DFT results

SnGeHfSiO8 [Imm2] by PBE → mh* (harmonic average over directions) 1.597 m0
HfMoCN [P3m1] by rSCAN → cell volume per atom 11.1 Å³ per atom
galena (PbS) [Fm-3m], at 1 GPa by PBE → electron band mass 0.15 m0; vs expt.: PbS (Fm-3m) at ambient pressure: electron mass 0.1 m_e
SrAgNiAs2 [I-4m2] by SCAN → density of states N(E) averaged over approximately EF ± 0.2 eV 0.360 states/eV per atom
Pt10In2CS [Pmmm] by PET-MAD-S 1.6 (machine-learned potential) (remark: doubtful: it relaxed to a cell whose proportions differ from the given one's by over 8%) → cell volume per atom 15.4 Å³ per atom
HfZr3O8 [C222], +3% (100) biaxial strain, out-of-plane dimension fixed by LDA → ε(0) 16.5
NiFe [R-3m] by PBEsol → magnetic moment 1.60 Bohr magnetons per atom; vs expt.: Fe0.5Ni0.5 (alloy, Fm-3m): saturation moment per atom 1.56 μB (single crystal, 300 K, disordered, volume magnetization)
CaMgSn2 [P4/mmm] by PET-OMat-S (machine-learned potential) → cell volume per atom 25.9 Å³ per atom
VSeTe, two-dimensional structure, +3% uniaxial strain along the shortest lattice vector by PBEsol → largest single-site spin moment (m_max) 1.021 μB
MgCu2-type ThRu2 by CHGNet 0.3.0 (machine-learned potential) (remark: without LO-TO splitting) → highest phonon wavenumber at q = 0 (without LO–TO splitting) 47 cm⁻¹
PbSi2C3 [P6_3mc] by PBEsol → calculated lowest direct bandgap 1.114 eV
MgZn5O6 [P3m1], uniaxially strained by -1% along [1-100] by r2SCAN → cell volume per atom 11.8 Å³ per atom
CaZn2NSb [Pmmm] by PBEsol → cell volume per atom 17.4 Å³ per atom
GeSi7 [Pmm2], +3% shear strain between [100] and [010] by GFN1-xTB (tight binding) → ΔE vs. the undeformed cell 2.063 meV/atom, shear stress σs 0.989 GPa
Cu2O [Pn-3m], biaxially strained by +2.4% in the (111) plane by PET-OMAD-S (machine-learned potential) → cell volume per atom 12.6 Å³ per atom; vs expt.: unstrained Cu2O (Pn-3m): volume 12.96 Å³/atom (diffraction)
MgGeO3 [Cm], [010]–[100] shear strain: +4.5% by rigid-ion Morse (force field) → ΔE vs. the undeformed cell 4.887 meV/atom, shear stress σs 3.192 GPa
Al4P3As [Amm2] by LDA (remark: doubtful) → average electronic part of the relative permittivity 8.594
Cd4SSe3 [Cm] by Stillinger-Weber (force field) → cell volume per atom 26.9 Å³ per atom
LaHF [F-43m], under an applied pressure of 12 GPa by MACE-MPA-0 (machine-learned potential) → cell volume per atom 14.2 Å³ per atom
Cu [Fm-3m] by r2SCAN → cell volume per atom 11.6 Å³ per atom; vs expt.: volume 11.81 Å³/atom (diffraction)
Ti2HgN2 [P4mm] by r2SCAN → heat of formation -0.96 eV per atom
KYBiTaO6 [P4mm] by PBE+D3(BJ) → mh* (harmonic average over directions) 1.103 m0
Ru2CoNi [P2/m], on the lattice of Fe2CoNi by r2SCAN → density of states N(E) averaged over approximately EF ± 0.2 eV 0.939 states/eV per atom, Fermi-surface average of vF 4.518 10⁵ m/s, near-EF spin polarization -6.78 %, largest single-site spin moment (m_max) 1.379 μB
SiGe3O8 [Immm], biaxially strained by -3% in the (001) plane by PBE → calculated lowest direct bandgap 3.079 eV